Computed values

We ran HSE06 on Fr2Rb3F6 [C2/m] and found that its calculated band gap is 0.00 eV.
We ran HSE06 on C10H8AuCl2N3O3 [C2/c, #15] and found that its calculated band gap is 2.69 eV.
We ran r²SCAN on Tl2CeU3O12 [R-3m, #166] and found that its calculated band gap is 2.04 eV.
When Ce3In [Pm-3m, #221] is calculated with r²SCAN, the calculated band gap is 0.00 eV. Experiment gives it a band gap of 0 eV (Cu3Au type, a metal, no gap).
We ran HSE06 on Ce3Cu4Ge4 [Immm, #71] and found that its calculated band gap is 0.00 eV.
When K2ScF5 [C2/m, #12] is calculated with r²SCAN, the calculated band gap is 7.45 eV.
When Na3FeB4O9 [P2_1/m, #11] is calculated with HSE06, the calculated band gap is 4.53 eV.
We ran HSE06 on KLiPdF5 [C2/c] and found that its calculated band gap is 2.55 eV.
When Sr2Ca2P2O [I4/mmm] is calculated with HSE06, the calculated band gap is 1.88 eV.
We ran HSE06 on C2H5CuO4P [P2_1/c, #14] and found that its calculated band gap is 4.21 eV.
When CuFeIO6 [Pc, #7] is calculated with HSE06, the calculated band gap is 2.75 eV.
When Ni9Zn2Ge [P4/mmm, #123] is calculated with HSE06, the calculated band gap is 0.00 eV.
When chalcopyrite GaAlAs2 is calculated with HSE06, the calculated band gap is 2.08 eV.
We ran r2SCAN+rVV10 on C4H8N2O3 [P2_1, #4] and found that its calculated band gap is 4.71 eV. As measured, it has an optical gap of 4.95 eV (powder, 300 K, optical absorption onset).
We ran HSE06 on 3R-MoSeS [R3m] and found that its calculated band gap is 1.37 eV. As measured, MoSeS (Janus 1H monolayer, P3m1) has an optical gap of 1.75 eV (monolayer, 77 K, photoluminescence).
We ran r2SCAN+rVV10 on C9H8BrIOSe [P2_1, #4] and found that its calculated band gap is 2.71 eV.
We ran r²SCAN on Ni9CuSb2 [P4/mmm, #123] and found that its calculated band gap is 0.00 eV.
We ran GW (G0W0@r2SCAN) on Zn2GaPN4 [I-4, #82] and found that its calculated band gap is 4.13 eV.
When La3Rh2Cu2Ge4 [Immm, #71] is calculated with r²SCAN, the calculated band gap is 0.00 eV.
We ran HSE06 on RbI2Br [Cm] and found that its calculated band gap is 2.41 eV.
When CaIn2Sb2 [R-3m, #166] is calculated with HSE06, the calculated band gap is 0.00 eV.
When Li2ScTiS4 [P2/m, #10] is calculated with HSE06, the calculated band gap is 1.09 eV.
When RbTe3 [C2/m, #12] is calculated with HSE06, the calculated band gap is 0.32 eV.
We ran r2SCAN+rVV10 on Na4LiPa3Te8 [R-3m] and found that its calculated band gap is 0.00 eV.